Crystal & Space group & Case & Method & Remark & Result & expt. \\
\hline
tetragonal AlGa₂Hf(212) slab & P4/mmm & - & DFT (r2SCAN) & - & vacuum work function 4.2 eV & - \\
Hf2N2Po & C2/c & elements: metals & DFT (r2SCAN) & another defect is cheaper & formation energy E_f of the most favorable swap defect between two different elements 11.41 eV & - \\
orthorhombic K₃S₄W & Pnma & - & DFT (r2SCAN) & - & magnetic moment per atom 0.0 Bohr magnetons per atom & - \\
tetragonal H₂Hf₃S₂ & I4₁/acd & - & DFT (r2SCAN) & - & mass density 10.55 g cm⁻³; energy relative to competing phases 231 meV/atom; atomisation energy per atom 5.20 eV atom⁻¹; total DOS at the Fermi energy 0.49 per eV per atom & - \\
hexagonal HfN₂SbTi₂ & P6₃/mmc & - & DFT (r2SCAN) & - & magnetic moment per atom 0.0 Bohr magnetons per atom & - \\
tetragonal CoTiZn₂ & I4/mmm & - & DFT (r2SCAN) & - & magnetic moment per atom 0.0 Bohr magnetons per atom & - \\
trigonal As₆Sn₅ & P3̄m1 & - & DFT (r2SCAN) & - & shear modulus G 23 GPa; modulus of elasticity 57 GPa & - \\
trigonal B₁₈Nb₄Pt₆Ti₅ & P3̄m1 & - & DFT (r2SCAN) & - & calculated VBM–CBM gap 0.0 eV & - \\
rhombohedral I₄K₆Pd & R3̄c & - & r2SCAN+rVV10 & - & mass density 3.09 g cm⁻³; energy relative to competing phases 102 meV/atom; atomisation energy per atom 2.57 eV atom⁻¹ & - \\
triclinic MnO₁₄Rb₃Rh₂Sn₄ & P1̄ & - & DFT (r2SCAN) & - & formation energy from the elements -1.7 eV atom⁻¹ & - \\
hexagonal SnZr₂ & P6₃/mmc & oxygen interstitial & DFT (r2SCAN) & - & Δμ_tot of the cell upon incorporation of a single O atom 0.50 μ_B & - \\
trigonal Mo₂N₆Nb₅Pd₂ & P3m1 & - & r2SCAN+rVV10 & - & atomic volume 12 Å3/atom & - \\
PdInSn & F-43m & (111) surface & RPBE & on the In side of (111), C next to In, H to Pd & RPBE energy of CH₄ fragments coadsorbed on neighboring sites 1.30 eV & - \\
NaPtAsS2 & P21 & - & rev-vdW-DF2 & - & mass density 5.41 g cm⁻³ & - \\
triclinic CHf₆O₁₄ & P1̄ & - & DFT (r2SCAN) & - & shear modulus G 68 GPa; modulus of elasticity 170 GPa & - \\
orthorhombic HfPb₂S₄(201) slab & Pbam & - & r2SCAN+rVV10 & - & surface energy 0.4 J/m^2 & - \\
Nb24O25 & P4/mmm & (100) surface & DFT (r2SCAN) & - & surface energy 2.0 J/m^2 & - \\
FeCo2 & Fmmm & - & DFT (r2SCAN) & - & calculated VBM–CBM gap 0.0 eV & - \\
orthorhombic Ac₂Ba₂GeS₃ & Pmma & - & r2SCAN+rVV10 & - & atomic volume 32 Å3/atom & - \\
tetragonal CaSbTeY & P4/mmm & - & DFT (r2SCAN) & - & bulk modulus 52 GPa & - \\
tetragonal Bi₃In₅O(301) slab & I4/mcm & - & r2SCAN+rVV10 & - & surface energy 0.5 J/m^2 & - \\
tetragonal Ag₂BaS₄Si & I4̄2m & - & DD-r2SCANH with spin-orbit coupling & - & calculated VBM–CBM gap 2.5 eV & band gap 2.32 eV (powder, diffuse reflectance) \\
tetragonal SbSeTa₄ & P4mm & - & DFT (r2SCAN) & - & atomic volume 20 Å3/atom & - \\
tetragonal BeCuGaHgTe₄ & I4̄ & - & r2SCAN+rVV10 & - & atomic volume 27 Å3/atom & - \\
rhombohedral SeSn & R3m & - & r2SCAN+rVV10 & - & shear modulus G 24 GPa; modulus of elasticity 59 GPa & SeSn (Pnma): shear modulus 9.7 GPa (ultrasonic pulse echo), Young's modulus 26.4 GPa (ultrasonic pulse echo) \\
monoclinic Mo₃O₈ & P2₁/m & - & r2SCAN+U & - & highest magnetic moment on any atom 1.08 μ_B; Js 0.08 T & - \\
orthorhombic Ir₂La₂O₇(110) slab & Imma & - & DFT (r2SCAN) & - & surface energy 1.2 J/m^2 & - \\
hexagonal O₂RbSc & P6₃/mmc & - & hybrid DFT (HSE06) & - & formation energy from the elements -2.8 eV atom⁻¹ & - \\
cubic H₈N₈Th₇Zr & F4̄3m & - & hybrid DFT (HSE06) & - & calculated VBM–CBM gap 2.9 eV & - \\
Tl12Ru12O41 & P3m1 & - & DFT (r2SCAN) & - & mass density 8.93 g cm⁻³; energy relative to competing phases 1 meV/atom; atomisation energy per atom 4.39 eV atom⁻¹; total DOS at the Fermi energy 0.22 per eV per atom & - \\
tetragonal AgInS₄Zn₂ & I4̄ & - & DFT (r2SCAN) & - & formation energy from the elements -0.8 eV atom⁻¹ & - \\
Rb4MgO3 & P-1 & - & r2SCAN+rVV10 & - & formation energy from the elements -1.6 eV atom⁻¹ & - \\